Simulation summary

As2Ba4NPZn2 [Pm, No. 6], -0.5% biaxial strain parallel to (001) by DFT (PBEsol) → calculated bandgap 0.36 eV
Ga4Mn2Sc [I4/mmm, No. 139] by MACE-MPA-0 (machine-learned potential) → shear modulus (VRH average) 56.23 GPa, VRH Young's modulus 136.6 GPa, C11 162.9 GPa, C12 77.19 GPa, C13 22.97 GPa, C33 155.1 GPa
Ga2La3Ni4 [C2/m, No. 12], (100) in-plane biaxial strain of +1.6%, no out-of-plane cell relaxation by rMS-RPBEl (remark: doubtful: the average over energy may be far from the value at the Fermi level itself, and can even change the other way) → density of states N(E) averaged over approximately EF ± 0.2 eV 0.787 states/eV per atom
AgMnTe2Tl [F222, No. 22], pressurized to 1.5 GPa by hybrid DFT (HSE06) → maximum local spin moment 4.413 Bohr magnetons
Al5AgSeS7 [R3m] by DD-r2SCANH → calculated bandgap 2.73 eV
tin dioxide (SnO2) [P2_1, No. 4] by DFT (PBEsol) → calculated bandgap 2.04 eV [observed: SnO2 (P42/mnm): band gap = 3.6 eV (n-type)]
AlCu2GaS4 [I-4, No. 82], +3% uniaxial deformation along [110] by hybrid DFT (HSE06) → calculated lowest direct band-gap energy E_dir 2.588 eV, hole effective mass mh* harmonically averaged over directions 0.671 m_0, elastic strain energy 4.757 meV/atom, axial stress under uniaxial loading (tensile positive) 2.897 GPa
hafnium oxide (HfO2) [Pca2_1, No. 29], -0.75% uniaxial deformation along [001] by mBJ → conduction-band effective mass 2.30 m_0
V7Zn [I4/mmm] by DFT (PBEsol) → compression modulus 186 GPa
MnPt3 [P4/mmm, No. 123], +1.6% biaxial strain parallel to (001) by DFT (r2SCAN) → density of states N(E) averaged over approximately EF ± 0.4 eV 0.868 states/eV per atom, maximum local spin moment 3.940 Bohr magnetons, avg. in-plane stress (+ = tension) 4.192 GPa [observed: unstrained MnPt3 (phase not stated): ordered moment = 3.6 μB (for Mn, 77 K, atomically ordered)]
C2H6Cl5SeTa [Cmc2_1, No. 36] by DFT (LDA) → calculated lowest direct band-gap energy E_dir 2.064 eV
CoNbSi [Imma, No. 74] by MACE-MPA-0 (machine-learned potential) → shear modulus (VRH average) 131.1 GPa, VRH Young's modulus 338.5 GPa, Poisson's ratio νH in the Hill approximation 0.291, polycrystalline longitudinal elastic wave velocity vl 7.626 km/s, polycrystalline shear wave velocity 4.140 km/s, elastic Debye temperature θD 584.5 K
AgCdGaTe3 [Cc, No. 9] by DFT (r2SCAN) → atomic volume 32.2 Å³/atom
MoRh [P4/mmm, No. 123] by OFR2 → atomic volume 14.3 Å³/atom
PSeV [Immm, No. 71], +2.25% biaxial strain parallel to (001) by TM → net spin moment 0.24 μ_B/atom
rock-salt GaN [Fm-3m] by HSEsol+SOC → compression modulus 265 GPa [observed: bulk modulus = 208 GPa (NaCl type, bulk material, high-pressure phase, high-pressure X-ray diffraction)]
Pb4Fe3O8Cl [P4/mmm], at 3 GPa by DFT (r2SCAN) → atomic volume 14.4 Å³/atom [observed: Pb4Fe3O8Cl (P4mm) at ambient pressure: volume = 14.70 Å³/atom (diffraction)]
Ge3Zn2 [C2/m, No. 12] by DFT (PBEsol) → ρ 6.747 g/cm3, mean nearest-neighbour (NN) spacing 2.604 Å, unit-cell parameter a 5.671 Å, unit-cell parameter b 4.782 Å, unit-cell edge length c 6.329 Å, β angle of the conventional unit cell 90.93 degrees
Ba2CdAs2 [Ibam], on the lattice of Ba2MgAs2 by DFT (PBEsol) → conduction-band effective mass 0.47 m_0
CeCu2La3O8 [Amm2, No. 38], pressurized to 2 GPa by DFT (PBEsol) (remark: doubtful: the average over energy may be far from the value at the Fermi level itself, and can even change the other way) → density of states N(E) averaged over approximately EF ± 0.4 eV 0.799 states/eV per atom
In4AlP2Sb3 [C2], +5.4% shear strain between [001] and [010] by hybrid DFT (HSE06) → conduction-band effective mass 0.06 m_0
AlCoGaY [Cmc2_1, No. 36] by PET-OMat-S (machine-learned potential) → compression modulus 87 GPa
C6H9AlF3NO [P2_1/c, No. 14] by rVV10 → E_form -0.87 eV atom⁻¹
Ca2CrP3 [P-1] by r2SCAN+rVV10 → atomic volume 20.1 Å³/atom
MnPbF6 [P-1], on the lattice of MnSnF6 by DFT (PBEsol) (remark: doubtful) → hole effective mass mh* harmonically averaged over directions 3.026 m_0
IrPt2Si4 [C2/m, No. 12], in the unit cell of IrPt2Ge4 by DFT (PBEsol) → density of states N(E) averaged over approximately EF ± 0.2 eV 0.264 states/eV per atom
As3Co10Mg2P [C2, No. 5] by PBEsol+DMFT → largest screened d-shell local moment in the paramagnetic phase 0.725 Bohr magnetons, max. d-shell μ_inst 1.537 Bohr magnetons, quasiparticle mass enhancement 1.820
Cu3FeHf4 [Pmmm, No. 47], +0.8% biaxial strain parallel to (001) by DFT (PBEsol) → maximum distance from Cu to its first-shell neighbors 3.216 Å, ε⊥ (normal to the (001) plane) -0.766 %
ClCsOTl2 [P4/mbm, No. 127] by DFT (PBEsol) → ρ 6.851 g/cm3, mean nearest-neighbour (NN) spacing 2.825 Å, unit-cell parameter a 6.772 Å, unit-cell edge length c 6.269 Å, ⟨dNN⟩ (Tl site, 2-fold coordination) 2.535 Å
AcLaSeTe3Tl2 [C2/m, No. 12], -0.5% biaxial strain parallel to (001) by hybrid DFT (HSE06) → unit-cell parameter a 16.11 Å, unit-cell parameter b 9.297 Å, unit-cell edge length c 9.769 Å, ρ 6.748 g/cm3, mean nearest-neighbour (NN) spacing 3.226 Å, shortest bond length from Te to its first coordination sphere 3.236 Å
Cl4CuIn [C2/m, No. 12] by r2SCAN+D3(BJ) → atomic volume 22.7 Å³/atom
NiO6SeSr2 [I4/m, No. 87] by DFT (r2SCAN) (remark: not the ground state) → maximum local spin moment 1.675 Bohr magnetons